| crystal | space group | case | theory | remark | result | measured |
|---|---|---|---|---|---|---|
| Al1 As1 Ga2 P2 | P3m1 | (0001) biaxial strain, ε = -3.6% | PET-OMAD-S (machine-learned potential) | - | volume per atom 20 Å3/atom | - |
| thallium vanadium chromium fluoride (TlV2CrF11) | C2/m | - | PBE+U | - | highest spin moment of any atom 2.900 μ_B | - |
| NbP | Fm-3m | - | WC | doubtful: it includes the strain energy of another functional's geometry | structural energy difference relative to the I41md form 408.3 meV atom⁻¹ | - |
| InGaPSb | R3m | - | DFT-PBEsol | without LO-TO splitting | top zone-centre optical mode 330 cm⁻¹ | - |
| RePtS2Te2 | Imm2 | -2% biaxial strain in the (100) plane | DFT-PBEsol | - | maximum distance from Re to its first-shell neighbors 2.790 Å; (100) out-of-plane strain 0.803 % | - |
| Fe2CoPt | Cmmm | on the lattice of Fe2CoNi | DFT-PBEsol | doubtful | magnetization M 1.6 Bohr magnetons per atom | - |
| BaCu2Se2 | I4/mmm | - | DFT-PBEsol | - | volume per atom 21 Å3/atom | volume = 21.52 Å³/atom (diffraction) |
| Cl2 Fe3 Na2 P2 | C2/c | - | PET-OMat-S (machine-learned potential) | - | formation energy per atom -0.4 eV atom⁻¹ | - |
| Ruddlesden-Popper Sr2ZrO4 | I4/mmm | - | DFT-PBE | - | volume per atom 16 Å3/atom | - |
| lithium beryllium phosphide (LiBeP) | P4/nmm | (001) biaxial strain, ε = +1% | DFT-PBE | without LO-TO splitting | top zone-centre optical mode 610 cm⁻¹ | - |
| MgSnN2 (magnesium tin nitride) | P3m1 | pressure: 12 GPa | DFT-PBEsol | - | lattice parameter along the a axis 3.338 Å; unit-cell edge length c 5.362 Å; density ρ 5.489 g/cc; average distance from each atom to its closest neighbor 1.999 Å; shortest Mg–X distance (X in the first shell) 2.004 Å; maximum distance from Mg to its first-shell neighbors 2.054 Å | - |
| scandium nickel phosphide (ScNiP) | F-43m | - | WC | - | volume per atom 15 Å3/atom | - |
| In4TeSe2S | P3m1 | - | PBE0@PBE | - | calculated direct band gap 1.229 eV | - |
| ordered In0.5Sc0.5N | P3m1 | - | GW (G0W0 from PBE) | - | calculated energy band gap 2.2 eV | - |
| CaF2-type cobalt disilicide | - | - | DFT-r2SCAN | - | average DOS within approximately ±0.2 eV of the Fermi level 0.331 states/eV per atom; avg. Fermi velocity vF 7.709 10⁵ m/s | - |
| LiCl (lithium chloride) | F-43m | - | GW (G0W0 from LDA) | - | calculated direct band gap 8.821 eV | LiCl (NaCl structure, Fm-3m): band gap = 9.4 eV |
| Pt2 S2 Se1 Te1 | P3m1 | - | rVV10 | doubtful | average DOS within approximately ±0.4 eV of the Fermi level 0.591 states/eV per atom | - |
| intermetallic AgInBi | Imm2 | uniaxial [010] strain of +1% | DFT-r2SCAN | doubtful | elastic strain energy 0.125 meV atom⁻¹ | - |
| InS | C2/m | on the lattice of InSe | r²SCAN+rVV10 | - | calculated energy band gap 1.4 eV | unstrained InS (Pnnm): band gap = 1.9 eV (single crystal, 300 K, optical measurements) |
| CdI2-type hafnium disulphide | - | - | GW (G0W0 from PBE) | - | calculated energy band gap 1.7 eV | band gap = 2.06 eV (20 K, transmittance and thermoreflectance) |
| InAgO | P-42m | - | DFT-r2SCAN | - | average DOS within approximately ±0.4 eV of the Fermi level 0.193 states/eV per atom | - |
| titanium tin sulfide (TiSnS4) | - | freestanding sheet, biaxial in-plane strain ε = +1% | MACE-MPA-0 (machine-learned potential) | - | elastic strain energy 1.866 meV atom⁻¹; average in-plane stress σ2D (+ tensile, − compressive) 0.779 N/m | - |
| chromium aluminum oxide (CrAl3O6) | R3 | - | PBE+U | - | lattice parameter along the a axis 4.881 Å; unit-cell edge length c 13.28 Å | - |
| cobalt germanide (Co3Ge2) | P-6m2 | - | DFT-PBE | - | magnetization M 0.4 Bohr magnetons per atom | - |
| TaNb2N3 | Amm2 | -2% uniaxial strain along [100] | DFT-PBEsol | - | average DOS within approximately ±0.4 eV of the Fermi level 0.214 states/eV per atom | - |
| ordered Ta0.5Nb0.5O2 | P21/c | - | SevenNet-0 (machine-learned potential) | - | lowest ω_opt(Γ) (< 0 if imaginary) -96.31 cm⁻¹ | - |
| intermetallic MnAu2 | I4/mmm | in the BeAu2 lattice | CHGNet 0.3.0 (machine-learned potential) | doubtful: it relaxed to a cell whose proportions differ from the given one's by over 8% | lowest ω_opt(Γ) (< 0 if imaginary) 74.42 cm⁻¹ | - |
| BaTiO3 | Amm2 | -0.8% biaxial strain in the (001) plane | DFT-PBEsol | - | lowest ω_opt(Γ) (< 0 if imaginary) 99.88 cm⁻¹; mean electronic dielectric constant ε∞ 6.158; n∞ (orientational average) 2.482 | unstrained BaTiO3 (P4mm): electronic permittivity = 5.76 (approximate, square of visible refractive index 2.4); unstrained BaTiO3 (orthorhombic, Amm2): refractive index = 2.395 (at 589 nm, least principal value) |
| Y2Zr2O7 (yttrium zirconate) | Fd-3m | (001) biaxial strain, ε = -0.8% | DFT-r2SCAN | doubtful | hole conductivity effective mass (directional harmonic mean) 1.269 mₑ | - |
| ZrCl3 (zirconium trichloride) | P63/mcm | (10-10) biaxial strain, ε = -1.2% | PBE+D3(BJ) | - | unit-cell edge length c 5.926 Å; density ρ 3.241 g/cc; average distance from each atom to its closest neighbor 2.535 Å; shortest Zr–X distance (X in the first shell) 2.533 Å; maximum distance from Zr to its first-shell neighbors 2.536 Å; (10-10) out-of-plane strain 0.618 % | unstrained ZrCl3 (phase not stated): density = 3 g/cm³ (291 K); unstrained ZrCl3 (β-TiCl3 type, P63/mcm): c = 6.14 Å (X-ray diffraction) |
| ruthenium nickel silicide (RuNi3Si4) | Pm | - | DFT-r2SCAN | - | volume per atom 12 Å3/atom | - |
| ordered HgSe0.4Te0.6 | R3m | - | SevenNet-l3i5 (machine-learned potential) | - | lowest ω_opt(Γ) (< 0 if imaginary) 14.95 cm⁻¹ | - |